formula & symmetry & case & functional & result & experimental value \\
\hline
W & Im-3m & - & RPBE & V/N 16.3 A^3/atom & volume 15.85 Å³/atom (298 K, diffraction) \\
ZrSn3S8 & R-3m & +0.75% biaxial strain in the (0001) plane & PBE & lowest zone-centre optic mode frequency (negative when imaginary) -25.21 cm⁻¹ & - \\